Calculated properties

Compound  Symmetry  Theory  Quasiparticle band gap from QSGW including vertex corrections [eV]  Lowest direct QP bandgap (QSGW incl. vertex correction) [eV]  measured
InTe  R3m  QSGW with the vertex  1.22  1.22  InTe (tetragonal TlSe-type, I4/mcm): band gap = 0.4 eV (77 K, scanning tunnelling spectroscopy)
Zn2PtO4  Imma  QSGW with the vertex  3.22  3.46  -
GaGeTe  R-3m  QSGW with the vertex  1.14  1.14  -
monoclinic Ba2BiSbO6  -  QSGW with the vertex  3.79  4.88  -
Cd2ZnBeSe4  I-4  QSGW with the vertex  2.86  2.86  -
Sr4YBiSe4  I4/m  QSGW with the vertex  2.23  2.37  -
Rb2BeSiO4  F-43m  QSGW with the vertex  8.66  8.68  -
cinnabar-type HgSe  P3221  QSGW with the vertex  1.33  1.44  HgSe (F-43m): band gap = 0.0 eV (zero-gap material)
B3 MgTe  -  QSGW with the vertex  4.25  4.25  band gap = 3.6 eV, band gap = 3.5 eV (quoted in the Experimental column of Table 1)
chalcopyrite ZnGeP2  I-42d  QSGW with the vertex  2.09  2.18  band gap = 2.05 eV (experimental pseudodirect gap quoted from Landolt-Börnstein), smallest direct gap = 2.37 eV (chalcopyrite, 298 K)
anti-K2NiF4-type Ca4As2O  -  QSGW with the vertex  2.76  2.99  -
HfSeS  P-3m1  QSGW with the vertex  1.45  2.31  -
Sn2SeS  Pmc2_1  QSGW with the vertex  1.12  1.44  -
Tl3InO6  R3  QSGW with the vertex  1.28  1.28  -
Li2GeSe3  Cmc2_1  QSGW with the vertex  3.43  3.70  -
Ba2AgAsSe  P6_3/mmc  QSGW with the vertex  1.43  1.44  -
Li2C2  Immm  QSGW with the vertex  6.28  6.40  -
Tl3AsSe3  R3m  QSGW with the vertex  1.46  1.46  band gap = 1.3 eV
CsAlAs2SeS4  P1  QSGW with the vertex  3.57  3.91  -
BaCaTe2  R-3m  QSGW with the vertex  2.95  3.80  -
Sr2MgCdSb2Te  R3m  QSGW with the vertex  1.69  1.69  -
NbIrSn  F-43m  QSGW with the vertex  0.91  1.36  -
Cu2BeTiTe4  P-42m  QSGW with the vertex  1.65  1.79  -
In2SiO5  C2/c  QSGW with the vertex  5.24  5.29  -
Cs2Sb2TeS3  P-1  QSGW with the vertex  2.63  2.67  -
AlSb  -  QSGW with the vertex  2.02  2.54  band gap = 1.6 eV (300 K), smallest direct gap = 2.32 eV (zincblende, 77 K, optical)
Sn2GeO6  P42/mnm  QSGW with the vertex  4.40  4.40  -
ZrSe2  P-3m1  QSGW with the vertex  1.44  2.14  band gap = 1.18 eV, smallest direct gap = 1.61 eV
HgO  P3_121  QSGW with the vertex  3.65  3.76  HgO (montroydite, Pnma): band gap = 1.9 eV
GeSi2  I41/amd  QSGW with the vertex  1.24  1.24  -
HgZn2Te3  Imm2  QSGW with the vertex  1.67  1.67  -
PbZr2GeO8  I-42m  QSGW with the vertex  3.79  3.93  -